Calculated properties

compound	space group	system	theory	remark	result	observed
RuRhNiAl₃	P4mm, tetragonal	-	DFT-PBEsol	-	heat of formation -0.83 eV per atom	-
ordered Cd₀.₅Zn₀.₅Te	R3m, rhombohedral	-	bond-order (force field)	-	structural energy difference relative to the P4̄m2 form 11.37 meV/atom	-
niobium ditelluride	P6₃/mmc, hexagonal	-	LDA (VWN)	-	density of states within about 0.2 eV of the Fermi energy 0.823 states/eV per atom	-
ZrSSe	C2/m, monoclinic	uniaxial strain ∥ [010]: +0.75%	GFN1-xTB (tight binding)	doubtful: it relaxed to a cell whose proportions differ from the given one's by over 8%	volume per atom 23.2 Å³/atom	-
ordered Sc₀.₄In₀.₄Al₀.₁Ga₀.₁N	Pm, monoclinic	-	PET-MAD-S 1.6 (machine-learned potential)	-	volume per atom 11.3 Å³/atom	-
zinc silicon nitride	P3m1, trigonal	uniaxial strain ∥ [11̄00]: -0.8%	DFT-PBEsol	-	unit-cell edge length a 3.028 Å; lattice parameter c 5.216 Å; volumetric mass density 4.845 g/cc; mean distance to the closest neighbouring atom 1.777 Å; shortest Zn–neighbor distance in the first coordination shell 1.936 Å; longest Zn bond length in the first coordination shell 2.081 Å	-
ordered GeS₀.₂₅Se₀.₂₅Te₀.₅	C2/m, monoclinic	-	DFT-PBE	doubtful: the gap is so narrow that the bands may be inverted	hole conductivity effective mass (directional harmonic mean) 0.043 m₀	-
zinc(II) oxide	-	uniaxial strain ∥ [0001]: -0.5%	GW (G₀W₀@LDA)	-	theoretical energy band gap 2.22 eV	unstrained ZnO (P63mc): band gap = 3.3 eV (298 K)
Be₅Zn	P6/mmm, hexagonal	-	DFT-PBE	without LO-TO splitting	highest-frequency Γ mode without LO–TO splitting 845 1/cm	-
hexagonal tungsten carbide	P6̄m2, hexagonal	ε_biax = -4.5% in the (0001) plane, all other strains zero	DFT-PBEsol	-	mean distance to the closest neighbouring atom 2.136 Å; shortest W–neighbor distance in the first coordination shell 2.136 Å; longest W bond length in the first coordination shell 2.136 Å	-
cubic Laves phase ZrIr₂	-	-	WC	-	density of states within about 0.2 eV of the Fermi energy 0.965 states/eV per atom	-
Li2TaPO6	P4/m	at 2 GPa	DFT-PBE	-	volume per atom 9.6 Å³/atom	-
ordered SrSn₀.₅Ge₀.₅F₄	P4mm, tetragonal	-	PET-MAD-S 1.6 (machine-learned potential)	doubtful: it includes the strain energy of another functional's geometry	heat of formation -3.27 eV per atom	-
BaPbZr₂O₆	Cm, monoclinic	-	DFT-r2SCAN	-	volume per atom 14.8 Å³/atom	-
hafnia	P6₂22, hexagonal	-	DFT-PBEsol	-	theoretical energy band gap 4.53 eV	HfO2 (monoclinic, P21/c): band gap = 5.8 eV
TiAgGe	I4/mmm, tetragonal	-	DFT-PBE	-	density of states within about 0.2 eV of the Fermi energy 0.386 states/eV per atom	-
gallium antimonide	-	-	RPBE	-	volume per atom 31.6 Å³/atom	-
niobium(V) oxide	Pbam, orthorhombic	(010) in-plane biaxial strain of +1.5%	PET-OMat-S (machine-learned potential)	-	volume per atom 19.2 Å³/atom	unstrained Nb2O5 (C2/c): volume = 11.91 Å³/atom (diffraction)
B20 cobalt monogermanide	-	-	DFT-PBEsol	without LO-TO splitting	highest-frequency Γ mode without LO–TO splitting 299 1/cm	-
AgCuSnSe₃	Cm, monoclinic	uniaxial strain ∥ [100]: +1.5%	DFT-PBEsol	-	unit-cell edge length a 13.81 Å; b 4.133 Å; lattice parameter c 5.805 Å; volumetric mass density 5.852 g/cc; mean distance to the closest neighbouring atom 2.453 Å; shortest Cu–neighbor distance in the first coordination shell 2.376 Å	-
Bi₂Sb	C2/m, monoclinic	uniaxial strain ∥ [001]: -1%	MACE-MPA-0 (machine-learned potential)	-	volume per atom 35.5 Å³/atom	-
Fe₃NiN	Pm3̄m, cubic	uniaxial strain ∥ [110]: +1.5%	DFT (LDA)	doubtful: it includes the strain energy of another functional's geometry	energy relative to the unstrained structure 6.415 meV/atom	-
ordered Cs₀.₂₅Rb₀.₇₅Au	P4/mmm, tetragonal	P4/mmm site ordering, fraction of unlike pairs = 50%	DFT (LDA)	-	total-energy difference E − E(ordered Im3̄m) -2.104 meV/atom	-
TiNbO4	I-4m2	+3.38% shear strain between [100] and [001]	SCAN	-	magnetic moment 0.12 μB/atom	-